Formula  Symmetry  Case  Theory  Remark  Result  experiment
Hf2MnIn intermetallic  P4/mmm  -  DFT-LDA  doubtful: it includes the strain energy of another functional's geometry  formation energy per atom -0.22 eV/atom  -
titanium aluminum nitride (Ti4AlN3)  P63/mmc  (10-10) plane strained biaxially by +3%, remaining dimensions unchanged  GFN1-xTB (tight binding)  -  strain-induced change in total energy 21.97 meV/atom; mean in-plane stress σ∥ (positive = tensile) 10.51 GPa  -
sodium gold cobalt oxide (Na2AuCoO4)  Pm  at 4 GPa  DFT (PBEsol)  -  calculated bandgap energy 0.53 eV  -
Ga2Al2B3P7  R3m  -  HSE06 hybrid DFT  -  calculated minimum direct energy gap 1.669 eV  -
silver iridium chloride (Ag2IrCl6)  R-3  -  rVV10  -  cell volume per atom 22.8 Å³ per atom  -
AgAuB2O4  C2  -  rev-vdW-DF2  -  calculated bandgap energy 1.82 eV  -
SnGe2SeTe2  Cm  -  r2SCAN meta-GGA  -  cell volume per atom 28.3 Å³ per atom  -
In7GaSe4S4  P3m1  +1.5% uniaxial strain along [0001]  CAM-B3LYP  -  calculated minimum direct energy gap 3.891 eV  -
Ir2Mo2Si3Ge  P4mm  -  DFT (PBEsol)  -  cell volume per atom 13.7 Å³ per atom  -
C10H6In2F4N4  C2/m  -  HISS  -  CBM effective mass 1.26 m_0  -
C15H7Cl2N4O2  P21/c  at 2 GPa  r2SCAN+D3(BJ)  -  lattice parameter a 6.349 Å; cell length b 9.896 Å; length of lattice vector c 20.25 Å; density 1.850 g/cm³; mean nearest-neighbor separation 1.216 Å; minimum first-shell distance around O 1.233 Å  C15H7Cl2N4O2 (P21/c): a = 6.872 Å (single crystal, 293 K, single-crystal X-ray diffraction, on the paper's own axes)
Hf4S4Se3Te  P3m1  -  DFT-LDA  -  calculated bandgap energy 0.00 eV  -